According to PBEsol+D3(BJ), BeZn3Te4 (P-43m) (-0.75% biaxial strain in the (111) plane) has a volume of 25 Å³/atom.
At the r²SCAN+D3(BJ) level, Nb₄SiGe₃Se₄ (I4̄2m, No. 121) shows a volume of 19 Å³/atom.
At the rVV10 level, NbWS₃Se (P3m1, No. 156) shows a volume of 20 Å³/atom.
At the HSE06 level, manganese telluride (Cmc2₁, No. 36) (biaxially strained by -1.2% in the (100) plane) shows a volume of 32 Å³/atom. When unstrained MnTe (P63/mmc) is measured, the volume is 25.20 Å³/atom (diffraction).
At the HSE06+D3(BJ) level, laitakarite (Bi₄Se₂S) (at 3 GPa) shows a volume of 27 Å³/atom.
According to r²SCAN, Cd₃PCl₃ (Pm, No. 6) has a volume of 30 Å³/atom. In experiments on Cd3PCl3 (P-3m1), the volume is 25.71 Å³/atom (diffraction).
According to HSE06, Ta3PtN (Pmmm) has a volume of 15 Å³/atom.
According to GFN1-xTB (tight binding), ordered PbSe₀.₈Te₀.₂ (R3̄m, No. 166) (biaxially strained by -1% in the (0001) plane) has a volume of 27 Å³/atom.